HSEsol predicts that Pb2HgMgP4 [I-4] (at the lattice parameters of MgHgSn2P4) has a theoretical minimum direct band gap of 0.464 eV. HISS predicts that CI2Se4 [Pna21] has a theoretical minimum direct band gap of 2.801 eV and a hole effective mass (harmonic mean over directions) of 1.504 m_0. DFT-HSE06 predicts that IrKSe2 [P-3m1] has a theoretical minimum direct band gap of 2.203 eV, an arithmetic mean of the Voigt and Reuss shear moduli of 36.91 GPa, an isotropic Young's modulus in the Voigt–Reuss–Hill (VRH) scheme of 93.05 GPa, an elastic tensor component C11 of 143.8 GPa, an elastic tensor component C12 of 46.96 GPa and an elastic tensor component C13 of 32.83 GPa. OFR2 gives ZrLiNaF6 [P312] (at the lattice parameters of NaLiTiF6) a theoretical minimum direct band gap of 7.034 eV. rMS-RPBEl gives Se [C2/c] a theoretical minimum direct band gap of 1.220 eV. In experiments on Se (P3221), the smallest direct gap is 1.95 eV (at an unstated temperature). vdW-DF-cx gives CS2 [P42/mnm] a theoretical minimum direct band gap of 2.850 eV. DFT-r2SCAN gives In8P7Sb [P-4m2] (at the lattice parameters of In8As7Sb) a theoretical minimum direct band gap of 0.224 eV. DFT-HSE06 gives InB3N4 [Amm2] a theoretical minimum direct band gap of 2.133 eV and a hole effective mass (harmonic mean over directions) of 0.753 m_0.